Simulation summary

Fe4O5(OH)3 [Pm] by r2SCAN+U -> ΔEf -1.42 eV/atom
tetragonal Rh₂Tl₃ [I4/mcm, #140] by DFT (r2SCAN) -> ΔEf 0.05 eV/atom
tetragonal nickel chromite [I4₁md, #109] by DFT (r2SCAN) -> density 5.26 g/cm^3, energy above the convex hull of competing phases 27 meV/atom, crystal binding energy relative to isolated atoms 5.33 eV/atom [lab value: NiCr2O4 (spinel, Fd-3m): density 5.27 g/cm³]
tetragonal YbAu₂ [I4/mmm, #139] by DFT (PBE) -> volume per atom 21.5 Å³/atom [lab value: volume 19.53 Å³/atom (diffraction)]
orthorhombic CsCaZrF₇ [Cmcm, #63] by DFT (r2SCAN) -> magnetization M 0.00 μB per atom
monoclinic Li₄AuCl₅ [P2/c, #13] by r2SCANh -> magnetization M 0.00 μB per atom
cubic YMgCu₄ [F4̄3m, #216] by DFT (PBE) -> ΔEf -0.24 eV/atom
hexagonal BaTcO₃ [P6₃/mmc, #194] by DFT (r2SCAN) -> volume per atom 14.9 Å³/atom